DFT results

Task: estimate the HSE06+D3 result for GaZnBa$_2$AsO$_3$ (space group P4/nmm, #129).
Answer: computed smallest direct band-gap energy E$_g$,dir 0.77 eV, computed E$_{gap}$ with SO coupling 0.65 eV, ρ 6.63 g/cm^3 and energy relative to competing phases 3 meV per atom

Task: estimate the r2SCAN meta-GGA result for Sn$_2$In$_5$Sc$_3$Zn$_2$O$_{18}$ (space group P3, #143).
Answer: formation energy from the elements -2.28 eV atom⁻¹

Q: What does r2SCAN meta-GGA give for BaSr3N2Br2 (space group R-3m)?
A: The shear modulus G is 27 GPa and the modulus of elasticity is 67 GPa.

Q: What does r2SCAN meta-GGA give for InIrLa (space group P-62m, #189)?
A: The shear modulus G is 31 GPa and the modulus of elasticity is 84 GPa.

Task: estimate the r2SCAN meta-GGA result for RhCaO$_3$ (space group R-3, #148) (remark: the magnetic order is undecided).
Answer: energy gain of the FM state over the most stable alternative spin configuration 0.4 meV per magnetic atom

Task: estimate the r2SCAN+rVV10 result for InPd$_2$Sr$_2$(101) (space group C2/c, #15).
Answer: work function Φ 3.18 eV

Task: estimate the r2SCAN+rVV10 result for ScMoAs22Te12Se24 (space group Pm).
Answer: formation energy from the elements -0.18 eV atom⁻¹

Task: estimate the HSE06 hybrid DFT result for WSi2P4 (space group P21/m).
Answer: computed band gap E$_g$ 0.00 eV

Task: estimate the r2SCAN+rVV10 result for Pb$_2$BaTeSe$_2$ (space group P-3m1, #164).
Answer: shear modulus G 25 GPa and modulus of elasticity 63 GPa

Task: estimate the r2SCAN meta-GGA result for CdLiNaGeO$_4$ (space group Pc, #7).
Answer: ρ 4.47 g/cm^3, energy relative to competing phases 11 meV per atom and cohesive energy per atom 4.22 eV atom⁻¹

Q: What does r2SCAN+rVV10 give for cubic InP(110) (space group F-43m, #216)?
A: The γ$_{surf}$ is 0.85 J/m2.
In experiments on it, the surface energy is 0.86 J/m² (single crystal, (110) face, indentation bend fracture).

Task: estimate the the study of adsorption in BEEF-vdW (on RPBE's structures) result for NiVSi(210) (space group Pnma, #62) (slab: large).
Answer: σ$_{BEEF}$-vdW(ΔE$_{ads}$(H)) 0.07 eV, σ$_{BEEF}$-vdW(ΔE$_{ads}$(N)) 0.24 eV and spread of the difference between the H* and N* binding energies across the BEEF-vdW ensemble 0.20 eV

Task: estimate the a learned potential (on structures that it relaxed and DFT didn't) result for Ta$_2$In$_2$SrBa$_3$O$_{12}$ (space group Pn-3m, #224) (ion: H, by: interstitial, directions: 3).
Answer: 3D migration barrier of interstitial H (machine-learning potential) 0.62 eV

Task: estimate the r2SCAN+rVV10 result for In4TaF9 (space group P-43m).
Answer: atomic volume 19.0 Å³/atom

Q: What does r2SCAN meta-GGA give for a He interstitial defect in Ta$_6$Ca$_2$C$_7$ (space group P-3m1, #164)?
A: The binding energy of an extra helium atom to the host lattice is -1.24 eV, the relaxation volume of one He interstitial is 5.1 Å3 and the change in total cell magnetisation on addition of one helium atom is 0.00 Bohr magnetons.

Q: What does r2SCAN meta-GGA give for D023 MnPd3 (space group I4/mmm)?
A: The atomic volume is 14.9 Å³/atom.
Measurements on it find a volume of 14.83 Å³/atom (diffraction).

Q: What does PBEsol ΔSCF, scaled to measurement give for CaSiN$_2$ (space group P2$_1$2$_1$2$_1$, #19)?
A: The position of the lowest-energy 4f-5d absorption band of trivalent cerium is 2.75 eV and the emission energy E$_{em}$ of the 5d → 4f transition of Ce³⁺ is 2.50 eV.

Task: estimate the r2SCAN+D4 result for Ge$_2$Si$_5$H$_2$ (space group Cm, #8).
Answer: ρ 2.51 g/cm^3 and energy relative to competing phases 37 meV per atom

Task: estimate the DFT (PBEsol) result for AuPt$_4$Pd (space group C2/m, #12).
Answer: shear modulus G 56 GPa and modulus of elasticity 155 GPa

Q: What does HSE06 with spin-orbit coupling where it matters, at 300 K give for CdBeSe2 (space group I-42d)?
A: The hole density-of-states effective mass (HSE06) is 0.64 mₑ.

Q: What does r2SCAN+rVV10 give for TaSe$_5$ (space group Cmcm, #63)?
A: The ρ is 6.42 g/cm^3, the energy relative to competing phases is 74 meV per atom, the cohesive energy per atom is 4.08 eV atom⁻¹ and the DOS at E$_F$ is 0.24 per eV per atom.

Task: estimate the r2SCAN meta-GGA result for MoScBaNaO$_6$ (space group F-43m, #216).
Answer: ρ 5.07 g/cm^3, energy relative to competing phases 72 meV per atom and cohesive energy per atom 5.81 eV atom⁻¹

Task: estimate the RPBE result for AlNb$_2$Sc$_2$C$_2$Cl(0001) (space group P6$_3$/mmc, #194).
Answer: adsorption energy of atomic hydrogen at the GGA-RPBE level -1.11 eV

Q: What does HSE06 hybrid DFT give for CuY$_2$CsSe$_4$ (space group Cmcm, #63)?
A: The total magnetic moment per atom is 0.00 Bohr magnetons per atom.

Task: estimate the r2SCAN meta-GGA result for In$_6$CuRh$_5$(11-20) (space group P-3m1, #164) (remark: on (11−20), nearest to Rh).
Answer: activation barrier E$_a$ for dissociative adsorption of H$_2$(g) calculated with the r2SCAN functional 0.06 eV

Q: What does r2SCAN meta-GGA give for HfLa$_2$N$_2$S$_2$ (space group I4$_1$/acd, #142) (face: (0 0 1))?
A: The {001} Wulff area fraction is 60 %.

Task: estimate the the study of doping limits (r2SCAN, against HSE06's band edges) result for ZnCdGe$_2$O$_6$ (space group R-3, #148).
Answer: p-type doping limit above the VBM 1.83 eV and E$_C$ − E$_F$ at the n-type doping limit -0.13 eV

Q: What does HSE06 hybrid DFT give for Pb3Ir2Te3 (space group R-3)?
A: The computed smallest direct band-gap energy E$_g$,dir is 0.52 eV and the computed E$_{gap}$ with SO coupling is 0.56 eV.

Q: What does vdW-DF3-opt2 give for W$_{18}$CS$_{35}$ (space group P3m1, #156)?
A: The atomic volume is 17.8 Å³/atom.

Task: estimate the r2SCAN meta-GGA result for BaRb$_3$IO$_6$ (space group R-3c, #167).
Answer: formation energy from the elements -1.54 eV atom⁻¹

Task: estimate the r2SCAN+rVV10 result for K$_{28}$H$_{26}$O (space group R3m, #160).
Answer: bulk modulus B 15 GPa

Q: What does r2SCAN meta-GGA give for Be$_2$ZnN$_2$ (space group P-3m1, #164)?
A: The bulk modulus B is 213 GPa.